Task: estimate the HSE06@PBE result for rhombohedral ordered K0.5Li0.5TaO3 (R3) (uniaxial ε_[0001] = +3%, ε_⊥ = 0).
Answer: calculated E_g (direct) 4.513 eV

Task: estimate the TASK result for trigonal CaMg2Sb2 (P-3m1) ([11-20] axis strained uniaxially by +1%).
Answer: calculated E_g (direct) 3.008 eV

Q: What does HSE06@PBE give for trigonal Mg3Sn3S5Se (P3m1)?
A: The calculated E_g (direct) is 0.805 eV.

Q: What does GW (G0W0@LDA) give for 1T-HfS2 (P-3m1) (under biaxial strain of +0.8% in the (0001) plane)?
A: The calculated E_g (direct) is 2.872 eV.

Task: estimate the HSE06@PBE result for rhombohedral ordered Zn0.5Cd0.5SnO3 (R3).
Answer: calculated E_g (direct) 2.717 eV

Task: estimate the PBE result for gamma-Si3N4 (Fd-3m).
Answer: calculated E_g (direct) 3.374 eV
When it is measured, the band gap is 4.8 eV (cubic spinel, powder, soft X-ray absorption and emission spectroscopy).

Q: What does HSE06@PBE give for monoclinic ordered In0.5Al0.5BN2 (Pm) (under biaxial strain of +2% in the (010) plane)?
A: The calculated E_g (direct) is 1.678 eV.

Task: estimate the HSE06@PBE result for orthorhombic MgGeN2 (Pna21) (+1% biaxial strain in the (100) plane).
Answer: calculated E_g (direct) 4.226 eV
Experiment gives MgGeN2 (Pna21) a band gap of 4.28 eV (film, optical transmittance).

Task: estimate the HSE06 result for InAl2P3 (P3m1) (-3.6% biaxial strain in the (0001) plane, other dimensions held).
Answer: calculated E_g (direct) 2.967 eV

Q: What does GLLB-SC give for monoclinic Cu2PbO2 (C2/c) (under biaxial strain of -2.25% in the (001) plane)?
A: The calculated E_g (direct) is 2.585 eV.
In the lab, unstrained Cu2PbO2 (C2/c) shows a band gap of 1.7 eV (powder, optical measurement).

Q: What does LDA give for tetragonal HfSnSi2O8 (I-4m2)?
A: The calculated E_g (direct) is 2.757 eV.

Task: estimate the PBE result for 33R-SiC (R3m) ([1-100] axis strained uniaxially by -0.5%).
Answer: calculated E_g (direct) 3.101 eV
Experiment gives unstrained SiC (cubic, F-43m) a smallest direct gap of 6.0 eV (300 K).